First-principles data

BiNbO4 (Cmc21), -1% biaxial strain in the (001) plane
functional: DFT-r2SCAN
static k value: 146.9
experiment: unstrained BiNbO4 (phase not stated): static permittivity 43 (ceramic, at microwave frequency, Nb may be partly substituted by V)

Ag$_2$GaAlSe$_4$ (I$\bar{4}$)
functional: DFT-PBEsol
remark: doubtful
static k value: 11.1

matlockite-type BaFCl (P4/nmm), sheared by +3.6% between the [001] and [110] axes
functional: r²SCAN+D4
static k value: 8.1

Hf2ZrGeO8 (C222)
functional: DFT-PBEsol
static k value: 14.0

Rb2PbZnF6 (Fm-3m)
functional: DFT-PBEsol
static k value: 19.1

NaBa2AgBr6 (R3)
functional: DFT-r2SCAN
static k value: 7.2

antifluorite Li2Te (Fm-3m), -1.5% biaxial strain in the (001) plane
functional: DFT-PBEsol
static k value: 8.1

Rb4OBrI (I4mm)
functional: r²SCAN+D3(BJ)-ATM
remark: doubtful
static k value: 8.3

RbBrCl$_2$ (R$\bar{3}$m)
functional: DFT (LDA)
static k value: 8.2

Rb$_3$NbSeTe$_3$ (R3m), (0001) plane strained biaxially by +2.4%, remaining dimensions unchanged
functional: DFT-PBEsol
remark: doubtful
static k value: 9.8

MgAlInS$_4$ (P222)
functional: DFT-r2SCAN
static k value: 7.6

KTlLi3I5 (Cm)
functional: DFT-PBEsol
static k value: 11.3

MgCdZn$_2$O$_4$ (P$\bar{4}$2m)
functional: DFT-r2SCAN
remark: doubtful
static k value: 8.6

InNbO4 (Pnc2)
functional: r²SCAN+D3(BJ)-ATM
static k value: 19.2

Ba$_2$CN$_2$Br$_2$ (C2/m), biaxially strained by -1% in the (001) plane
functional: DFT-r2SCAN
static k value: 7.7

zinc metasilicate (R3c)
functional: r²SCAN+D3(BJ)-ATM
static k value: 24.8

Ag$_2$TaAsO$_6$ (P$\bar{1}$)
functional: DFT-r2SCAN
static k value: 12.9

α-cristobalite germanium(IV) oxide (P4$_1$2$_1$2), biaxially strained by +2% in the (110) plane
functional: DFT-PBEsol
static k value: 5.6
experiment: unstrained GeO2 (P42/mnm): static permittivity 14.5 (single crystal, in the basal plane, infrared reflectance)

Ruddlesden-Popper Ba$_2$ZrO$_4$ (I4/mmm), at 6 GPa
functional: DFT-r2SCAN
static k value: 28.0

AlTaO4 (C2/c)
functional: DFT-r2SCAN
remark: doubtful
static k value: 20.6

InB$_4$PSb$_3$As (P1)
functional: DFT-PBEsol
remark: doubtful
static k value: 15.5

LuZnPO (R$\bar{3}$m), uniaxial strain ∥ [1$\bar{1}$00]: -1.6%
functional: DFT-PBEsol
remark: doubtful
static k value: 18.6

Ag$_2$LiGaF$_6$ (Fm$\bar{3}$m), fixed K$_2$LiGaF$_6$ cell
functional: DFT-r2SCAN
static k value: 28.6

Cs$_2$Na$_3$H$_5$ (C2/m)
functional: DFT-PBEsol
static k value: 11.5

NaIn$_2$I$_3$ (Immm)
functional: DFT-r2SCAN
static k value: 20.4

NaAgIn$_2$S$_2$Te$_2$ (C2)
functional: DFT-r2SCAN
static k value: 9.8

Ga$_2$SSe$_2$ (Imm2)
functional: DFT-PBEsol
static k value: 11.1

YTlS$_2$ (R$\bar{3}$m)
functional: DFT-PBEsol
static k value: 23.1

magnesium telluride (F$\bar{4}$3m), uniaxial strain ∥ [001]: +2%
functional: PBEsol+D3(BJ)-ATM
static k value: 7.8
experiment: unstrained MgTe (β, wurtzite, P63mc): static permittivity 6.1

YSc$_2$InN$_4$ (P$\bar{4}$2m)
functional: DFT-r2SCAN
static k value: 11.9

CdMg$_4$S$_4$Se (I$\bar{4}$m2), biaxially strained by -1.5% in the (110) plane
functional: DFT-PBEsol
static k value: 7.3

LiTaIrAl (F-43m)
functional: DFT (LDA)
remark: doubtful
static k value: 33.7